{"formula": "InPd₆Te", "sg": "No. 123", "xc": "PBEsol", "electronic DOS in a window of about ±0.2 eV centered on the Fermi energy [states/eV per atom]": 0.520, "GH [GPa]": 50.92, "polycrystalline Young's modulus (Hill) [GPa]": 138.8, "elastic constant C11 [GPa]": 220.3, "elastic constant C12 [GPa]": 141.9, "elastic constant C13 [GPa]": 144.9}
{"formula": "Ta₂AlC", "sg": "No. 194", "case": "15 GPa", "xc": "HSE06", "electronic DOS in a window of about ±0.2 eV centered on the Fermi energy [states/eV per atom]": 0.242}
{"formula": "Y₃CoC₄", "sg": "No. 12", "case": "lattice fixed to that of Ca₃CoC₄", "xc": "PBEsol", "electronic DOS in a window of about ±0.2 eV centered on the Fermi energy [states/eV per atom]": 0.350, "GH [GPa]": 35.39, "polycrystalline Young's modulus (Hill) [GPa]": 93.36, "ν_VRH": 0.319, "polycrystalline P-wave velocity [km/s]": 5.050, "transverse elastic wave velocity in the polycrystal [km/s]": 2.604}
{"formula": "Ca2Ni6SiC", "sg": "R-3m", "xc": "N12", "electronic DOS in a window of about ±0.2 eV centered on the Fermi energy [states/eV per atom]": 0.529}
{"formula": "Sc₃HfN₄", "sg": "No. 65", "case": "-3% [001] uniaxial strain, lateral dimensions fixed", "xc": "r²SCAN", "electronic DOS in a window of about ±0.2 eV centered on the Fermi energy [states/eV per atom]": 0.134, "strain energy [meV/atom]": 16.43, "uniaxial stress (+ tensile, − compressive) [GPa]": -15.53}
{"formula": "LaPt₂Zn₃", "sg": "No. 191", "xc": "rMS-RPBEl", "remark": "doubtful", "electronic DOS in a window of about ±0.2 eV centered on the Fermi energy [states/eV per atom]": 0.411}
{"formula": "ordered NiNbSi₁.₅Ge₀.₅", "sg": "No. 99", "xc": "optPBE-vdW", "electronic DOS in a window of about ±0.2 eV centered on the Fermi energy [states/eV per atom]": 0.699}
{"formula": "HfNbAg", "sg": "I4mm", "xc": "LDA", "electronic DOS in a window of about ±0.2 eV centered on the Fermi energy [states/eV per atom]": 0.689, "mean Fermi velocity ⟨vF⟩ [10⁵ m/s]": 4.002}
{"formula": "Ga3O", "sg": "P6322", "xc": "r²SCAN", "electronic DOS in a window of about ±0.2 eV centered on the Fermi energy [states/eV per atom]": 0.164}
{"formula": "BaCu", "sg": "No. 62", "xc": "TM", "electronic DOS in a window of about ±0.2 eV centered on the Fermi energy [states/eV per atom]": 0.664}
{"formula": "Ru₂Al₃", "sg": "No. 139", "case": "uniaxial strain ∥ [100]: +0.75%", "xc": "r²SCAN-L", "remark": "doubtful: the average over energy may be far from the value at the Fermi level itself, and can even change the other way", "electronic DOS in a window of about ±0.2 eV centered on the Fermi energy [states/eV per atom]": 0.250}
{"formula": "Hf₂BiAs", "sg": "No. 166", "xc": "SCAN+rVV10", "electronic DOS in a window of about ±0.2 eV centered on the Fermi energy [states/eV per atom]": 0.391, "mean Fermi velocity ⟨vF⟩ [10⁵ m/s]": 4.401}
{"formula": "CuAl2-type FeGe₂", "case": "under +1.5% shear between [110] and [001]", "xc": "PBEsol", "electronic DOS in a window of about ±0.2 eV centered on the Fermi energy [states/eV per atom]": 0.487, "spin polarisation in the vicinity of the Fermi level [%]": -25.23, "largest local magnetic moment (spin contribution) [μ_B]": 1.168, "strain energy [meV/atom]": 0.601, "stress in shear [GPa]": 0.934, "experiment": "unstrained FeGe2 (I4/mcm): ordered moment 1.2 μB (for Fe)"}
{"formula": "FeCo₂Pt₄Ni", "sg": "No. 10", "case": "under biaxial strain of +1% in the (100) plane", "xc": "N12", "electronic DOS in a window of about ±0.2 eV centered on the Fermi energy [states/eV per atom]": 1.190, "spin polarisation in the vicinity of the Fermi level [%]": -60.90, "largest local magnetic moment (spin contribution) [μ_B]": 2.792}
{"formula": "CaTiPt₆", "sg": "No. 123", "xc": "TM", "electronic DOS in a window of about ±0.2 eV centered on the Fermi energy [states/eV per atom]": 0.725}
{"formula": "SrTiSb", "sg": "No. 139", "xc": "PBEsol", "electronic DOS in a window of about ±0.2 eV centered on the Fermi energy [states/eV per atom]": 1.068}
{"formula": "LaCoPb", "sg": "No. 129", "xc": "WC", "electronic DOS in a window of about ±0.2 eV centered on the Fermi energy [states/eV per atom]": 0.981, "spin polarisation in the vicinity of the Fermi level [%]": -10.01, "largest local magnetic moment (spin contribution) [μ_B]": 0.884}
{"formula": "Os₄FeGa₅", "sg": "No. 123", "case": "+1.6% equibiaxial strain in (110), other strain components zero", "xc": "PBEsol", "electronic DOS in a window of about ±0.2 eV centered on the Fermi energy [states/eV per atom]": 0.884, "spin polarisation in the vicinity of the Fermi level [%]": -19.82, "largest local magnetic moment (spin contribution) [μ_B]": 1.532, "direction-averaged in-plane stress σip (positive for tension) [GPa]": 7.627}
{"formula": "Hf3Fe2Cu", "sg": "P4/mmm", "xc": "PBEsol+SOC", "electronic DOS in a window of about ±0.2 eV centered on the Fermi energy [states/eV per atom]": 0.604}
{"formula": "Ca₂MgNi₄In₃", "sg": "No. 115", "xc": "r²SCAN", "electronic DOS in a window of about ±0.2 eV centered on the Fermi energy [states/eV per atom]": 0.582}
{"formula": "Zr3Fe2Cu", "sg": "Cmmm", "case": "+2% biaxial strain in the (001) plane", "xc": "BEEF-vdW", "electronic DOS in a window of about ±0.2 eV centered on the Fermi energy [states/eV per atom]": 0.688}
{"formula": "YAl₂Ga₆", "sg": "No. 191", "xc": "r²SCAN", "electronic DOS in a window of about ±0.2 eV centered on the Fermi energy [states/eV per atom]": 0.329}
{"formula": "VCo₂Si₃", "sg": "No. 160", "case": "+1.5% [0001] uniaxial strain, lateral dimensions fixed", "xc": "r²SCAN", "electronic DOS in a window of about ±0.2 eV centered on the Fermi energy [states/eV per atom]": 0.379}
{"formula": "ZrNbO₄", "sg": "No. 166", "xc": "LAK", "electronic DOS in a window of about ±0.2 eV centered on the Fermi energy [states/eV per atom]": 1.150}